PBE+D3(BJ) gives Bi substituting for V in MoVS4 (P-6m2) (1 in 4) a cell length a of 3.227 Å, a c of 11.86 Å, a mean distance between the dopant and its 6 nearest neighbours of 2.622 Å and a change in average atomic volume of 5.806 %.
vdW-DF2 gives the Pt2Si(10-10) surface (#189) (thickness t = 5.6 Å) (remark: doubtful: it includes the strain energy of another functional's geometry) an E_surf of 1.09 J m⁻².
DFT-PBE gives niobium substituting for tungsten in WMoS3Se (#156) (on 1 of 4 sublattice sites) (remark: doubtful: it includes the strain energy of another functional's geometry) a substitution energy of -0.80 eV.
DFT-HSE06 predicts that a 2D form of SnZnSe2 (#160) (thickness of 2 layers) has a calculated E_gap of 1.10 eV.
DFT (LDA) gives MgCd2Zn3O6 (#157) an orientationally averaged effective hole mass (harmonic average) of 0.368 m0 and an enthalpy of mixing ΔH_mix from the P3m1 end members CdZnO2 and MgZnO2 of -6.527 meV atom⁻¹.
RPBE gives Ni2FePt (P4/mmm) a N(E) within ~0.4 eV of E_F of 0.813 states/eV per atom, a spin polarisation in the vicinity of the Fermi level of -52.55 % and a maximum atom-resolved spin moment of 2.982 μB.
DFT-PBEsol predicts that the Si5C2Ge3(010) surface (#8) (thickness t = 3.5 Å) has an E_surf of 0.78 J m⁻².
In the lab, MgO (Fm-3m) shows an electron affinity of 1 eV. DFT-PBE gives the MgO(001) surface (thickness t = 10.6 Å) an E_vac − E_CBM of 1.66 eV.
DFT-PBE gives the GaAl3N3P(11-20) surface (#156) (thickness t = 6.6 Å) an ionisation energy of 4.97 eV.
DFT-r2SCAN predicts that the GeSiO4(100) surface (#65) (thickness t = 12.3 Å) has an E_vac − E_CBM of 5.24 eV.
DFT-PBEsol predicts that the HfTi3N2(010) surface (#38) (thickness t = 3.5 Å) has a N(E) within ~0.2 eV of E_F of 0.824 states/eV per atom.
EAM (force field) gives the L12 Ni3Fe(111) surface (#221) (thickness t = 8.2 Å) an E_surf of 1.74 J m⁻².
As measured, WS2 (R3m) has an electron affinity of 3.62 eV (film, 1 layer, inverse photoemission with UPS). DFT (LDA) predicts that a 2D form of WS2 (#194) (thickness of 4 layers) has an E_vac − E_CBM of 4.35 eV.
DFT-PBEsol gives the CoCu2(001) surface (#139) (thickness t = 22.0 Å) a net spin moment of 0.53 μB/atom.
HSE06@PBE predicts that the K2PdCl6(111) surface (#225) (thickness t = 23.0 Å) has a calculated minimum direct band gap of 2.443 eV.
DFT-PBEsol gives a 2D form of CdGeBr2Cl4 an E_vac − E_CBM of 5.11 eV.
SevenNet-l3i5+D3(BJ) (machine-learned potential) predicts that chlorine substituting for oxygen (site 4 of 4) in Ba2SrHf3O9 (#65) (on 1 of 18 sublattice sites) has a substitution energy of 3.75 eV.
AM05 gives Sb3In2 (#164) (remark: doubtful: it includes the strain energy of another functional's geometry) a formation energy of 0.07 eV/atom.
DFT-PBE predicts that ZrTiN (#65) (remark: without LO-TO splitting) has a highest phonon wavenumber at q = 0 (without LO–TO splitting) of 567 cm⁻¹.
MEAM (force field) gives the (010) surface of PdNi2 (Immm) (8.8 Å film) an E_surf of 1.82 J m⁻².
PBE0@PBE gives a 2D form of Hf3S4Se2 (#8) (thickness of 2 layers) an E_vac − E_CBM of 4.48 eV.
SevenNet-0 (machine-learned potential) predicts that a neutral oxygen interstitial defect in GeBi3SbTe7 (#156) (pure-element reservoirs, 36-atom supercell) (remark: doubtful: it includes the strain energy of another functional's geometry) has an E_form of -0.27 eV.
DFT-PBEsol predicts that the CuRu3(111) surface (#221) (thickness t = 6.5 Å) has a mean nearest-neighbor separation of 2.596 Å, a distance between the top and bottom atomic planes of the slab of 4.282 Å and a separation of the closest pair of atoms of 2.586 Å.
PET-MAD-S 1.6 (machine-learned potential) gives PbSn4SeTe4 (#107) a volume of 32.2 Å3/atom.
HSEsol gives a neutral silicon-on-germanium antisite (next to 4 Ge) in Si3Ge5 (#215) (32-atom supercell) a calculated widest band gap in the vicinity of the Fermi level of 0.919 eV and a calculated gap between the highest occupied and lowest unoccupied levels of 0.919 eV.
DFT-PBEsol gives NiCuAl3 (#156) a N(E) within ~0.2 eV of E_F of 0.198 states/eV per atom.
In experiments on Si (Fd-3m), the bulk modulus is 97.8 GPa. DFT-r2SCAN gives diamond cubic Si (Fd-3m) a B_0 of 97 GPa.
DFT (LDA) predicts that the NbTaC2(110) surface (#123) (thickness t = 11.2 Å) (remark: doubtful: it includes the strain energy of another functional's geometry) has an E_surf of 1.99 J m⁻².
r2SCAN+D4 gives the GaAlAsP(010) surface (#8) (thickness t = 11.8 Å) an E_surf of 1.00 J m⁻².
DFT-PBEsol gives Cd substituting for Al in Ga2Al2SbAs3 (Fmm2) (1 in 8) a cell length a of 8.169 Å, a b of 8.228 Å, a c of 11.65 Å, a mean distance between the dopant and its 4 nearest neighbours of 2.623 Å and a change in average atomic volume of 0.925 %.
DFT-PBE gives the (11-20) surface of YLuSe2F2 (R-3m) (8.1 Å film) a calculated E_gap of 2.25 eV.
r2SCAN+D3(BJ) predicts that lithium substituting for silver in AgSe (#216) (on 1 of 16 sublattice sites) has a N(E) within ~0.4 eV of E_F of 0.787 states/eV per atom.